ScGaAlN<sub>3</sub> in P3m1, neutral nitrogen self-interstitial (N<sub>i</sub>), 36-site supercell / PBE0 (remark: doubtful) / calculated width of the largest electronic gap close to E<sub>F</sub> 2.763 eV
ordered W<sub>0.5</sub>Mo<sub>0.5</sub>Te<sub>2</sub> in P-6m2, bismuth atom occupying a tellurium lattice site (Bi<sub>Te</sub>) (next to 3 W), 6.25% Bi-doped / LDA (VWN) / calculated width of the largest electronic gap close to E<sub>F</sub> 0.516 eV / calculated energy separation between the highest filled and lowest empty states 0.000 eV
alpha-Si<sub>3</sub>N<sub>4</sub>, oxygen atom occupying a nitrogen lattice site (O<sub>N</sub>) (site 4 of 4), substitution level 1/16 / GGA-PBEsol / calculated width of the largest electronic gap close to E<sub>F</sub> 4.247 eV / calculated energy separation between the highest filled and lowest empty states 0.000 eV; vs experiment: undoped Si3N4 (P31c): optical gap 5.6 eV (powder, diffuse reflectance edge)
tetragonal SrWO<sub>4</sub>, neutral tungsten vacancy defect (Vac<sub>W</sub>), 24-site supercell / HSE / calculated width of the largest electronic gap close to E<sub>F</sub> 2.480 eV / calculated energy separation between the highest filled and lowest empty states 2.480 eV / total magnetic moment per cell 2 μB / highest spin moment of any atom 0.485 μB
WSeTe, 2D slab / GGA-PBEsol / calculated width of the largest electronic gap close to E<sub>F</sub> 1.416 eV / calculated energy separation between the highest filled and lowest empty states 1.416 eV
ordered AlP<sub>0.2</sub>As<sub>0.4</sub>Sb<sub>0.4</sub> in P1 / HSE / calculated width of the largest electronic gap close to E<sub>F</sub> 1.649 eV / calculated energy separation between the highest filled and lowest empty states 1.649 eV
TiSi<sub>4</sub>C<sub>5</sub> in R3m / GGA-PBE / calculated width of the largest electronic gap close to E<sub>F</sub> 0.956 eV / calculated energy separation between the highest filled and lowest empty states 0.956 eV
MgCdS2 in R-3m, neutral S vacancy, 28-atom cell / GGA-PBE / calculated width of the largest electronic gap close to E<sub>F</sub> 1.427 eV / calculated energy separation between the highest filled and lowest empty states 1.427 eV